First-principles data

Within r2SCAN meta-GGA, germanium(IV) sulfide in I-42d (uniaxial [001] strain of -3%) is found to have a cell volume per atom of 24.3 A^3/atom. Experiment gives unstrained GeS2 (I-42d) a volume of 22.88 Å³/atom (diffraction). Within WC, Bi2Ir2O7 in Fd-3m is found to have a cell volume per atom of 12.5 A^3/atom. Zn3GeO in Pm-3m was studied in DFT-LDA, where its cell volume per atom equals 13.8 A^3/atom. magnesium tetraboride in Pnma (biaxial ε∥ = +3.6%, (001) plane) was studied in DFT (PBEsol), where its cell volume per atom equals 9.2 A^3/atom. Experiment gives unstrained MgB4 (Pnma) a volume of 9.04 Å³/atom (diffraction). LaNi2In in Amm2 was studied in r2SCAN meta-GGA, where its cell volume per atom equals 19.1 A^3/atom. Ba2La2O5 in P2_1/c (biaxial ε∥ = +0.75%, (001) plane) was studied in r2SCAN meta-GGA, where its cell volume per atom equals 18.3 A^3/atom. silicon in Ia-3 (uniaxial [110] strain of -1.5%) was studied in LC-ωPBE, where its cell volume per atom equals 17.6 A^3/atom. Experimentally, unstrained Si (Ia-3) has a volume of 18.26 Å³/atom (diffraction). Within HSE06+D3, ordered GaSe0.75S0.25 in P6_3mc (at p = 1.5 GPa) is found to have a cell volume per atom of 23.0 A^3/atom.